At the HSE06 level, MgZnSn [F-43m] shows a computed band gap of 0.00 eV.

According to r2SCAN, Pb2CrO5 [C2/m] has a computed band gap of 1.92 eV. Measurements on Pb2CrO5 (C2/m) find a band gap of 2.2 eV (film, spectral photoconductivity).

According to HSE06, Mg2Te3O8 [C2/c] has a computed band gap of 4.92 eV.

According to r2SCAN, In3Ag2Sr [P6/mmm] has a computed band gap of 0.00 eV.

According to HSE06, velikite (SnHgCu2S4) has a computed band gap of 0.80 eV. In the lab, it shows a band gap of 0.9 eV (powder, diffuse reflectance).

According to DD-r²SCANH with spin-orbit coupling, Ag2MgGeO4 [I-4] has a computed band gap of 2.89 eV.

At the HSE06 level, TaLi3O4 [P2/c] shows a computed band gap of 6.13 eV. Experiment gives TaLi3O4 (alloy, Fm-3m) a band gap of 4.65 eV.

At the HSE06 level, Ge6SiO8 [F-43m] shows a computed band gap of 3.41 eV.

At the r²SCANh level, Mg7Bi16TlO48 [Fmmm] shows a computed band gap of 0.00 eV.

According to HSE06, Ba2GdInSe5 [Cmc21] has a computed band gap of 2.04 eV. Experiment gives it a band gap of 2.24 eV (diffuse reflectance).

According to HSE06, TlZnPO4 [P21] has a computed band gap of 5.13 eV.

According to HSE06, KBS2 [R-3c] has a computed band gap of 3.76 eV.